Computed values

Calculations on the V-Ni compound VNi₅ (Cmmm, no. 65) with PBEsol yield a D(E) averaged from about 0.2 eV below to about 0.2 eV above E_F of 1.094 states/eV per atom, a Hill shear modulus of 106.7 GPa, an E_Hill of 278.4 GPa, a Poisson's ratio (Voigt–Reuss–Hill average) of 0.305, a polycrystalline longitudinal elastic wave velocity v_l of 6.508 km/s and a polycrystalline transverse sound velocity of 3.448 km/s.
Calculations on the Ni-Nb-W-Al compound Ni₄NbWAl₆ (C2/m, no. 12) with HISS yield a cell volume per atom of 13.2 A^3/atom.
Calculations on InAl₃P₂As₂ (P3m1, no. 156) with PET-MAD-S 1.6 (machine-learned potential) yield an E_form of -0.57 eV atom⁻¹.
Calculations on the Ni-Mg-In compound Ni₄Mg₃In₅ (P4̄3m, no. 215) (lattice parameters set to Pt₄Mg₃In₅ values) with HISS yield a computed band gap of 0.00 eV.
With PET-OMat-S (machine-learned potential), we obtain for L12 Ni₃Mn a frequency of the lowest Γ-point optical mode (negative values denote imaginary frequencies) of 211.1 cm⁻¹.
With r2SCAN+D3(BJ)-ATM, we obtain for cesium barium magnesium sulfide (Cs₂BaMg₂S₄) (C2/m, no. 12) (remark: without LO-TO splitting) an ω_max(Γ) of 392 cm⁻¹.
Calculations on GaAlSSe2 (Cc) (-3% biaxial strain in the (001) plane) with PBEsol yield a frequency of the lowest Γ-point optical mode (negative values denote imaginary frequencies) of 60.98 cm⁻¹.
Calculations on the Ti-Ir-Pt-Co compound TiIrPtCo (Pmmm, no. 47) with PBEsol+DMFT yield a largest long-lived d-shell local moment in the paramagnetic state of 0.373 Bohr magnetons, a largest equal-time local magnetic moment of any d shell of 1.575 Bohr magnetons and a quasiparticle mass enhancement of 1.413.
With HSE06, we obtain for Sn₅GeSi₄C₂ (Cm, no. 8) (under biaxial strain of -2% in the (001) plane) a computed band gap of 0.00 eV.
With PBEsol, we obtain for karrooite (magnesium dititanate) a frequency of the lowest Γ-point optical mode (negative values denote imaginary frequencies) of 115.4 cm⁻¹.
With PBEsol, we obtain for the Nb-Pt-Ga compound NbPtGa (F4̄3m, no. 216) (remark: without LO-TO splitting) an ω_max(Γ) of 214 cm⁻¹.
With r2SCAN+SOC, we obtain for LaTaO4 (Cmc21) (-3% biaxial strain in the (100) plane) a cell volume per atom of 13.1 A^3/atom. Measurements on unstrained LaTaO4 (Cmc21) find a volume of 13.70 Å³/atom (diffraction).
With PET-MAD-S 1.6 (machine-learned potential), we obtain for Ra₂MgSeO₆ (Fm3̄m, no. 225) a bulk modulus of 120 GPa.
Calculations on ordered Cs₀.₆Li₀.₄Br (Imm2, no. 44) with AM05 yield a cell volume per atom of 34.6 A^3/atom.
Calculations on Sr5S4Te (I4/m) with PBEsol yield an E_form of -2.08 eV atom⁻¹.
Calculations on CsRbLi4BiSb (Pmm2) with SevenNet-l3i5+D3(BJ) (machine-learned potential) (remark: doubtful: it relaxed to a cell whose proportions differ from the given one's by over 8%) yield a cell volume per atom of 30.0 A^3/atom.
Calculations on Ba2C3 (Pnnm) with HSE06 yield a computed band gap of 1.32 eV.
Calculations on the Hf-Zr-Mo-Cr compound HfZr₃Mo₆Cr₂ (R3m, no. 160) with PBEsol yield an E_form of -0.10 eV atom⁻¹.
With PET-MAD-S 1.6 (machine-learned potential), we obtain for In₄GaN₃As₂ (R3m, no. 160) a cell volume per atom of 19.2 A^3/atom.
Calculations on sodium nickel zinc oxide (Na₂NiZnO₄) (P2/m, no. 10) (+2.4% strain applied along the [100] axis) with PBEsol yield a cell volume per atom of 10.2 A^3/atom.
Calculations on Cs₂ZnGeCl₆ (Fm3̄m, no. 225) with PBEsol (remark: without LO-TO splitting) yield an ω_max(Γ) of 267 cm⁻¹.
Calculations on lithium potassium tungstate (I4̄, no. 82) with rSCAN yield a computed minimum direct energy gap of 5.628 eV.
Calculations on tantalum silicide (Ta₃Si) (I4/mmm, no. 139) with r2SCAN yield a ρ of 14.08 g cm⁻³, an average distance from each atom to its closest neighbor of 2.752 Å, a lattice parameter a of 3.892 Å, a unit-cell parameter c of 8.887 Å and an average Ta-site bond length (12 nearest neighbors) of 2.887 Å. Experimentally, Ta3Si (PTi3 type, P42/n) has a density of 14.11 g/cm³.
With rVV10, we obtain for MnPSe4 (P-1) a cell volume per atom of 21.8 A^3/atom.